{"compound": "Pb4Cd2SnTe7", "space_group": "Cm", "system": "Ag substituting for Pb (site 2 of 4), site fraction 1/12", "method": "r²SCAN", "substitutional energy [eV]": 1.24}
{"compound": "ordered Hf0.5Ti0.5N (11-20) surface", "space_group": "R-3m", "system": "thickness t = 6.2 Å", "method": "PBEsol", "average DOS within approximately ±0.2 eV of the Fermi level [states/eV per atom]": 0.503}
{"compound": "Ca2RuH6 (1 1 1) surface", "space_group": "Fm-3m", "system": "thickness t = 8.2 Å", "method": "evGW0@r2SCAN", "remark": "doubtful", "calculated smallest direct gap [eV]": 4.537}
{"compound": "Be3Cd12As2Se13", "space_group": "I-4", "system": "large pair separation", "method": "PBEsol", "remark": "doubtful", "net spin magnetization integrated over the cell [μB]": 0.360, "maximum spin magnetic moment on a single atom [μB]": 0.044, "pair interaction energy E_int (negative values indicate attraction) [eV]": -0.143}
{"compound": "zinc gallium selenide", "space_group": "P-42m", "system": "As substituting for Se, site fraction 1/16", "observed": "undoped ZnGa2Se4 (defective stannite, I-42m): band gap = 2.32 eV (single crystal, 298 K, optical absorption)", "method": "LDA", "remark": "doubtful", "calculated width of the largest electronic gap close to EF [eV]": 0.265}
{"compound": "Y6As2PTe3", "space_group": "P-1", "method": "HISS", "average DOS within approximately ±0.4 eV of the Fermi level [states/eV per atom]": 0.293}
{"compound": "Mn2GeBr6", "space_group": "C2/m", "system": "sheet, 1 layer", "method": "rVV10", "E_vac − E_CBM [eV]": 4.54}
{"compound": "InAl7P2As6", "space_group": "R3m", "system": "neutral missing Al atom (site 7 of 7), 48-site supercell, all Δμ = 0 relative to the elemental phases", "method": "optB86b-vdW", "remark": "doubtful: it includes the strain energy of another functional's geometry", "ΔEf [eV]": 3.93}